* Al1 C1 O1 Sc1 (P6_3mc), -1.6% uniaxial deformation along [1-100]: PET-MAD-S 1.6 (machine-learned potential) average κ_L at room temperature 27.17 W/(m·K), κ_lat ⊥ c at room temperature 28.94 W/(m·K), phonon thermal conductivity along the c-axis at room temperature 23.64 W/(m·K), isotopically pure lattice thermal conductivity κ_pure at room temperature, averaged over x, y and z 27.20 W/(m·K)
* Ag1 Ca1 Cl1 Te1 (R-3m): HSEsol computed minimum direct energy gap 2.488 eV
* Cu1 O3 Se1 (P-1), at 6 gigapascals: HSE06+D3(BJ) (remark: not the ground state) mean atomic volume 11.6 A^3/atom; vs measured: Cu1 O3 Se1 (P21/c) at ambient pressure: volume = 13.36 Å³/atom (diffraction)
* Ca3 Fe2 O5 (Immm): LDA+SOC net magnetization 0.55 Bohr magnetons per atom